First-principles data

- CeLu3N4 (Pm-3m): PBE calculated band gap E_g 0.00 eV
- Heusler ScCu2Ga (Fm-3m, #225): r2SCAN calculated band gap E_g 0.00 eV
- AuCu3-type LaPd3: r2SCAN calculated band gap E_g 0.00 eV; vs measured: band gap 0 eV (a metal, no gap)
- tetragonal germanium disulphide (I-42d, #122): HSE06 calculated band gap E_g 3.57 eV; vs measured: GeS2 (amorphous, glass): optical gap 3.2 eV (approximate)
- cubic ZnRh2Se4 (Fd-3m, #227): HSE06 calculated band gap E_g 1.33 eV
- CaMg2S3 (P-3m1): evGW0 calculated band gap E_g 4.91 eV
- tetragonal Th2GaAs (P4/mmm, #123): r2SCAN calculated band gap E_g 0.00 eV
- tetragonal Be(NH2)2 (I-42d, #122): HSE06 calculated band gap E_g 5.14 eV
- LiBO2 (I-42d): HSE06 calculated band gap E_g 9.21 eV; vs measured: LiBO2 (P21/c): optical gap 7.56 eV (vacuum-UV transmission cutoff)
- orthorhombic lead bromide chloride (PbBrCl) (Pnma, #62): HSE06 calculated band gap E_g 4.35 eV
- orthorhombic PdTlPbBi (Cmc21, #36): r²SCAN+rVV10 calculated band gap E_g 0.00 eV
- orthorhombic Na7O2Cl3 (Immm, #71): HSE06 calculated band gap E_g 3.43 eV
- Na2SnO3 (C2/c): HSE06 calculated band gap E_g 4.39 eV; vs measured: band gap 4.2 eV (powder, diffuse reflectance at room temperature)
- monoclinic trilithium niobate (Li3NbO4) (P2/c, #13): r²SCAN+rVV10 calculated band gap E_g 4.39 eV
- Ba4O3Cl2 (P-3m1): HSE06 calculated band gap E_g 2.68 eV
- tetragonal Ba3CaTb8Pd4O20 (I4, #79): HSE06 (remark: 4f levels left out) calculated band gap E_g 4.09 eV
- rhombohedral discandium trisulfide (Sc2S3) (R-3c, #167): r2SCAN calculated band gap E_g 1.90 eV; vs measured: Sc2S3 (Fddd): band gap 2.8 eV
- monoclinic titanium(III) oxyfluoride (TiOF) (P21/c, #14): HSE06 calculated band gap E_g 1.61 eV
- rhombohedral SrPb(BO3)2 (R-3, #148): r²SCAN+rVV10 calculated band gap E_g 2.59 eV
- rock-salt lanthanum monosulphide (Fm-3m, #225): r²SCAN+rVV10 calculated band gap E_g 0.00 eV; vs measured: band gap 0 eV (a metal, no gap)
- Ca3H2F4 (P-3m1): HSE06 calculated band gap E_g 6.48 eV
- tetragonal TlAgI2 (I4/mcm, #140): HSE06 calculated band gap E_g 2.02 eV
- BaAlGeH (P3m1): HSE06 calculated band gap E_g 1.21 eV
- hexagonal Zr3Mo2Si3 (P63/mcm, #193): r2SCAN calculated band gap E_g 0.00 eV
- trigonal Na2CoIrS4 (P-3m1, #164): HSE06 calculated band gap E_g 1.67 eV
- orthorhombic Ba2InN (Cmcm, #63): HSE06 calculated band gap E_g 0.00 eV
- Ruddlesden-Popper NaYTiO4 (Pbcm, #57): DD-r²SCANH with spin-orbit coupling calculated band gap E_g 5.23 eV
- monoclinic Hf2N2ICl (P21/m, #11): r²SCAN+D4 calculated band gap E_g 1.73 eV
- RhB3S3 (Cm): HSE06 calculated band gap E_g 3.05 eV
- Al3BC (P63/mmc): r²SCAN+rVV10 calculated band gap E_g 0.68 eV
- hexagonal CsAs4O6I (P6/mmm, #191): r²SCAN+rVV10 calculated band gap E_g 2.97 eV
- YBi2O4I (P4/mmm): HSE06 calculated band gap E_g 2.25 eV